Computed values

[PBEsol] GaAl2PAs2 in I-4m2, +2.4% biaxial strain in the (001) plane: lattice constant a = 4.061 Å, lattice constant c = 16.36 Å, density = 3.750 g/cm³, mean distance to the nearest neighbour = 2.436 Å, shortest distance from As to its first shell of neighbours = 2.462 Å, longest distance from As to its first shell of neighbours = 2.467 Å
[r2SCAN] Ag2Cu3Al2 in C2/m: lattice constant a = 9.245 Å, lattice constant b = 2.965 Å, lattice constant c = 7.141 Å, density = 7.823 g/cm³, mean distance to the nearest neighbour = 2.546 Å, β of the conventional cell = 93.29 °
[r2SCAN] trigonal Sc2CH2 in P-3m1, no. 164, -0.5% biaxial strain parallel to (0001): lattice constant a = 3.347 Å, lattice constant c = 5.515 Å, density = 3.226 g/cm³, mean distance to the nearest neighbour = 2.161 Å, shortest distance from Sc to its first shell of neighbours = 2.128 Å, longest distance from Sc to its first shell of neighbours = 2.296 Å
[PBEsol] trigonal SnSi2Ge3 in P3m1, no. 156: lattice constant a = 4.049 Å, lattice constant c = 9.971 Å, density = 4.607 g/cm³, mean distance to the nearest neighbour = 2.448 Å, shortest distance from Si to its first shell of neighbours = 2.407 Å, longest distance from Si to its first shell of neighbours = 2.595 Å
[r2SCAN] trigonal AlBP2 in P3m1, no. 156: lattice constant a = 3.509 Å, lattice constant c = 5.987 Å, density = 2.595 g/cm³, mean distance to the nearest neighbour = 2.088 Å, shortest distance from Al to its first shell of neighbours = 2.260 Å, longest distance from Al to its first shell of neighbours = 2.374 Å
[r2SCAN] tetragonal Al2MgSe4 in I-42m, no. 121, -1.5% biaxial strain parallel to (001): lattice constant a = 5.380 Å, lattice constant c = 12.03 Å, density = 3.758 g/cm³, mean distance to the nearest neighbour = 2.423 Å, shortest distance from Mg to its first shell of neighbours = 2.559 Å, longest distance from Mg to its first shell of neighbours = 2.559 Å
[PBEsol] tetragonal CaBaSb in P4/nmm, no. 129: lattice constant a = 4.927 Å, lattice constant c = 8.802 Å, density = 4.650 g/cm³, mean distance to the nearest neighbour = 3.325 Å, mean distance from Ca to its 8 nearest neighbours = 3.344 Å
[r2SCAN] CuAl2-type NiTa2 in I4/mcm, no. 140, +3% biaxial strain parallel to (001): lattice constant a = 6.374 Å, lattice constant c = 4.742 Å, density = 14.50 g/cm³, mean distance to the nearest neighbour = 2.574 Å, shortest distance from Ni to its first shell of neighbours = 2.371 Å, longest distance from Ni to its first shell of neighbours = 2.676 Å; vs experimental value: unstrained NiTa2 (I4/mcm): a = 6.197, c = 4.86 Å (diffraction)
[r2SCAN] orthorhombic AlCuPt2 in Pmmm, no. 47: lattice constant a = 2.844 Å, lattice constant b = 3.420 Å, lattice constant c = 5.660 Å, density = 14.50 g/cm³, mean distance to the nearest neighbour = 2.633 Å
[r2SCAN] trigonal Al5InP3Sb3 in P3m1, no. 156: lattice constant a = 4.150 Å, lattice constant c = 20.58 Å, density = 3.831 g/cm³, mean distance to the nearest neighbour = 2.488 Å
[PBEsol] rhombohedral Zn6CdTe7 in R3m, no. 160: lattice constant a = 4.328 Å, lattice constant c = 74.45 Å, density = 5.766 g/cm³, mean distance to the nearest neighbour = 2.636 Å
[r2SCAN] trigonal AlGa2N2P in P3m1, no. 156, +2% biaxial strain parallel to (11-20): lattice constant a = 3.403 Å, lattice constant c = 8.625 Å, density = 4.398 g/cm³, mean distance to the nearest neighbour = 2.035 Å, shortest distance from Ga to its first shell of neighbours = 1.978 Å, longest distance from Ga to its first shell of neighbours = 2.062 Å